Calculated properties

| Formula | Symmetry | Case | Theory | Result | experiment |
|---|---|---|---|---|---|
| Cs3TlMo2O8 | P-3m1 | gap: HSE06, wavelength: 589, thickness: 500 | r2SCAN with independent particles and HSE06's gap | independent-particle electronic dielectric constant 3.33 | - |
| β-V2N | P-31m, no. 162 | - | PBE | shear modulus 145 GPa; Young modulus 367 GPa | - |
| Ga2 Ni1 Sc1 | Cmcm, no. 63 | - | r²SCAN | shear modulus 69 GPa; Young modulus 174 GPa | - |
| B1 Lu3 O6 | Pnma, no. 62 | - | r²SCAN | crystallographic density D_x 8.68 g/cm³; E_compound − E_competing phases 61 meV atom⁻¹; E_coh per atom 7.16 eV per atom | - |
| Mo1 Na2 O6 Tc1 | I4/m, no. 87 | - | r²SCAN | crystallographic density D_x 4.95 g/cm³; E_compound − E_competing phases 51 meV atom⁻¹; E_coh per atom 5.13 eV per atom; electronic density of states at the Fermi level N(E_F) 0.09 per eV per atom | - |
| Cs3 O18 Sb5 Zn4 | C2/m, no. 12 | - | r2SCAN+rVV10 | shear modulus 22 GPa; Young modulus 58.4 GPa | - |
| Au2 S1 | Pn-3m, no. 224 | - | HSE06+D3 | mean atomic volume 23.9 Å^3/atom | volume = 21.09 Å³/atom (diffraction) |
| cubic perovskite KMnF3 | - | - | HSE06 | calculated smallest valence-to-conduction band separation at the same k-point 5.20 eV | - |
| Cd2 F5 Na1 | C2/c, no. 15 | - | r²SCAN | magnetic moment per atom 0.00 μB per atom | - |
| Au1 Li1 Lu1 Mg1 | F-43m, no. 216 | - | r²SCAN | enthalpy of formation -0.50 eV per atom | - |
| Au1 K1 O1 | I4/mmm, no. 139 | - | PBE | calculated smallest valence-to-conduction band separation at the same k-point 1.65 eV | - |
| Mo1 O6 Ra2 Sr1 | C2/m, no. 12 | - | HSE06 | calculated smallest valence-to-conduction band separation at the same k-point 3.53 eV | - |